First-principles data

Q: What does DFT (r2SCAN) give for NbSi4C5 (P3m1, no. 156)?
A: The atomic volume is 11.1 Å3/atom.

Q: What does DFT (r2SCAN) give for Cd2LiGe (F-43m, no. 216) (at 3 GPa)?
A: The atomic volume is 18.5 Å3/atom.

Q: What does DFT-PBEsol give for Al9PtNi2 (P4/mmm, no. 123)?
A: The atomic volume is 14.2 Å3/atom.

Task: estimate the MACE-MPA-0+D3(BJ) (machine-learned potential) result for TeI2 (P42/mnm, no. 136).
Answer: atomic volume 47.4 Å3/atom

Task: estimate the rigid-ion Morse (force field) result for ScAl3O6 (R3) (+2.4% uniaxial strain along [0001]).
Answer: atomic volume 9.3 Å3/atom

Q: What does DFT-PBE give for Nb2VN3 (Pmn21)?
A: The atomic volume is 10.2 Å3/atom.

Q: What does DFT-PBEsol give for NaCl-type InAs?
A: The atomic volume is 22.5 Å3/atom.
As measured, InAs (F-43m) has a volume of 27.79 Å³/atom (diffraction).

Task: estimate the PET-OMat-S (machine-learned potential) result for HfTi2VO8 (Cmm2, no. 35).
Answer: atomic volume 11.1 Å3/atom

Q: What does PET-OMat-S (machine-learned potential) give for monoclinic NaN3 (at 3 GPa)?
A: The atomic volume is 13.3 Å3/atom.

Task: estimate the DFT (LDA) result for defect chalcopyrite CdAl2Te4 (I-4, no. 82) (+3% biaxial strain in the (001) plane).
Answer: atomic volume 31.2 Å3/atom

Task: estimate the PET-MAD-S 1.6 (machine-learned potential) result for BiSbTe3 (R3m, no. 160) (at 8 GPa) (remark: doubtful: it relaxed to a cell whose proportions differ from the given one's by over 8%).
Answer: atomic volume 28.6 Å3/atom

Task: estimate the PET-MAD-S 1.6 (machine-learned potential) result for wurtzite SiGe (P63mc).
Answer: atomic volume 21.4 Å3/atom